Task: estimate the HSE06@PBE result for a freestanding sheet of ordered GeS<sub>0.5</sub>Se<sub>0.5</sub> in No. 11 (4 layers).
Answer: E<sub>vac</sub> − E<sub>VBM</sub> 5.17 eV
In experiments on GeS0.5Se0.5 (alloy, Pnma), the ionisation energy is 5.6 eV (XPS).

Task: estimate the r2SCAN result for AuAg3Cu8Sn4 in Cm.
Answer: DOS near E<sub>F</sub> (about ±0.4 eV) 0.273 states/eV per atom

Q: What does PBE give for an Au-on-Ni substitution in B20 nickel monosilicide in No. 198 (6.25% Au)?
A: The DOS near E<sub>F</sub> (about ±0.4 eV) is 0.392 states/eV per atom.

Q: What does rev-vdW-DF2 give for a sheet of WMo3O12 in Amm2 (2 layers)?
A: The cleaving energy is 0.28 J m-2.

Q: What does vdW-DF-cx give for a Si-on-Ga substitution (next to 1 As, 1 P and 2 Sb) in Ga<sub>2</sub>Al<sub>4</sub>As<sub>2</sub>PSb<sub>3</sub> in No. 6 (1 in 4)?
A: The calculated HOMO-LUMO energy gap ΔE<sub>HL</sub> is 0.000 eV.

Q: What does SCAN give for the In<sub>2</sub>Ga<sub>2</sub>AlAs<sub>5</sub> (010) surface in No. 8 (4.1 Å film)?
A: The electron affinity (EA) is 3.61 eV.

Task: estimate the PBE result for a Sr-on-Ca substitution in perovskite CaNiH<sub>3</sub> (1 in 8) (remark: doubtful).
Answer: DOS near E<sub>F</sub> (about ±0.4 eV) 0.198 states/eV per atom

Task: estimate the LDA result for the (100) surface of Fe2Co in Fmmm (7.0 Å film) (remark: doubtful: it includes the strain energy of another functional's geometry).
Answer: surface energy 3.50 J m-2

Task: estimate the LDA result for a neutral Ga vacancy in Mn2GaAl2Ge in P4mm (24-atom cell, from the pure elements) (remark: doubtful: it includes the strain energy of another functional's geometry).
Answer: defect formation energy 2.74 eV

Task: estimate the LDA (VWN) result for a sheet of ZnI2 in P42/nmc (2 layers).
Answer: calculated band gap 2.36 eV
Measurements on bulk ZnI2 (I41/acd) find a band gap of 4.75 eV.

Q: What does PBEsol give for PbCdSSe in No. 160 (remark: doubtful: it includes the strain energy of another functional's geometry)?
A: The ΔE<sub>f</sub> is -0.51 eV atom⁻¹.

Q: What does PBE give for ordered Mg<sub>0.8</sub>Cd<sub>0.2</sub>O in No. 71?
A: The volume is 10.5 Å^3/atom.

Task: estimate the PBE result for a neutral Te-on-Pt antisite defect in platinum ditelluride (PtTe<sub>2</sub>) in No. 164 (27-atom cell).
Answer: DOS near E<sub>F</sub> (about ±0.4 eV) 0.435 states/eV per atom

Task: estimate the LDA result for an In-on-Si substitution in zinc-blende silicon carbide (1 in 27) (remark: doubtful: the moment doesn't fit the electron count, so bands are partly filled on this k-mesh).
Answer: calculated largest spacing between adjacent energy levels near the Fermi level 1.122 eV and calculated HOMO-LUMO energy gap ΔE<sub>HL</sub> 0.000 eV
In experiments on undoped SiC (3C, F-43m), the band gap is 2.36 eV (298 K).

Task: estimate the PET-OMat-S (machine-learned potential) result for titanium orthosilicate (TiSiO<sub>4</sub>) in No. 5.
Answer: volume 20.9 Å^3/atom

Q: What does PBEsol give for the BeCo<sub>2</sub>Si (110) surface in No. 225 (3.8 Å film)?
A: The surface energy is 2.79 J m-2.